DFT results

crystal; symmetry; system; experiment; theory; remark; result
Sr₅P₂O₂; Cmmm; -; -; r2SCAN; -; "crystal density 3.97 g cm⁻³; E_compound − E_competing phases 77 meV atom⁻¹; cohesive energy 4.35 eV per atom"
CdBr₂; I4₁/amd; ISPIN = 1; CdBr2 (R-3m): optical gap = 4.96 eV (lowest exciton absorption band); r2SCAN+rVV10; -; calculated E_g 3.0 eV
NiTi₂NbN₅; P2₁; -; -; r2SCAN; -; average volume per atom 10 A^3/atom
Y₂SbO₅; P-1; -; -; r2SCAN+rVV10; -; "crystal density 5.82 g cm⁻³; E_compound − E_competing phases 95 meV atom⁻¹; cohesive energy 6.26 eV per atom"
Sm₁₆AsS₁₅; Im-3m; -; -; r2SCAN; -; "crystal density 6.69 g cm⁻³; E_compound − E_competing phases 5 meV atom⁻¹; electronic density of states at the Fermi level N(E_F) 0.46 per eV per atom"
cubic spinel CoFe₂O₄; -; -; saturation moment per atom = 0.5635 μB (cubic spinel, 5 K, magnetometry); r2SCAN+U; -; net magnetization 1.0 Bohr magnetons per atom
XeBr₂; Pmc2₁; -; -; r2SCAN+rVV10; -; average volume per atom 42 A^3/atom
Ba₄MgScRuMoO₁₂; Pmmn; -; -; r2SCAN+U+rVV10; -; "crystal density 6.31 g cm⁻³; E_compound − E_competing phases 3 meV atom⁻¹"
RuTaO5; P-1; -; -; r2SCAN+rVV10; -; average volume per atom 11 A^3/atom
SrZr₃CS₅; P2/m; -; -; r2SCAN; -; average volume per atom 21 A^3/atom
Ti2RuO; P-6m2; -; -; r2SCAN; -; net magnetization 0.0 Bohr magnetons per atom
BaLa₃As₃S; Cmcm; -; -; r2SCAN; -; net magnetization 0.0 Bohr magnetons per atom
Ba₂CrRuO₆; P-6m2; -; -; r2SCAN; -; E_f -2.4 eV per atom
CoPd₅Si₃; Amm2; -; -; PBEsol; -; E_f -0.7 eV per atom
V₂AlAs₃; I4/mmm; -; -; r2SCAN+rVV10; -; "crystal density 5.68 g cm⁻³; E_compound − E_competing phases 264 meV atom⁻¹; cohesive energy 4.18 eV per atom; electronic density of states at the Fermi level N(E_F) 0.23 per eV per atom"
MgFe₂PdCuAl₃; P4mm; -; -; a learned potential, on a structure that the potential relaxed and DFT didn't; -; "MLIP-relaxed volume (no DFT relaxation) 13.07 A^3/atom; ΔE_f with both energy and relaxation from an ML potential instead of DFT -0.382 eV per atom; ML-potential decomposition energy (negative if stable, structure relaxed by the potential and not by DFT) 33 meV atom⁻¹"
AgAuRu₂Se₅; Cm; -; -; r2SCAN+rVV10; -; average volume per atom 19 A^3/atom
W₂ReOs₂C; P-6m2; -; -; r2SCAN; -; "crystal density 19.70 g cm⁻³; cohesive energy 7.92 eV per atom; electronic density of states at the Fermi level N(E_F) 0.394 per eV per atom"
Ge₂S₃F₂; C2/c; -; -; r2SCAN+rVV10; -; calculated smallest direct band-gap energy E_g,dir 3.41 eV
vivianite-type Mg₃(PO₄)₂·8H₂O; -; -; -; HSE06; -; calculated E_g 7.1 eV
NaBrO₃; R3c; -; NaBrO3 (cubic, P213): shear modulus = 16.69 GPa (single crystal, 300 K, Hill average of single-crystal constants, adiabatic, ultrasonic pulse); r2SCAN; -; "modulus of rigidity 20 GPa; E-modulus 50 GPa"
(111) FeAl₂Ge surface; P4₂/mnm; -; -; r2SCAN; -; surface energy 1.2 J/m²
BiMg2Se3F; P-6m2; -; -; r2SCAN+rVV10; -; average volume per atom 20 A^3/atom
HfVZn₂; R-3m; -; -; r2SCAN; -; calculated E_g 0.0 eV
Sc₃In₂N₅; P-3m1; -; -; r2SCAN; -; calculated smallest direct band-gap energy E_g,dir 0.63 eV
Rb3AgO; Pm-3m; -; -; r2SCAN; -; E_f -0.6 eV per atom
Gd2Zn2O5; I-42d; -; -; r2SCAN; -; E_f -2.7 eV per atom
Ca4Ga5Sb10; Pmc21; no spin; -; r2SCAN; -; E_f -0.5 eV per atom
GaBAs₂; I-42d; -; -; r2SCANh; -; net magnetization 0.0 Bohr magnetons per atom
(001) Ca₂SnS₄ surface; C2/m; -; -; r2SCAN+rVV10; perhaps lowered by a distortion; surface energy 0.3 J/m²
Zn2SeS; P-42c; -; -; r2SCAN+rVV10; -; calculated E_g 2.2 eV
Ag₃InHfO₅; Cmc2₁; -; -; r2SCAN; -; net magnetization 0.0 Bohr magnetons per atom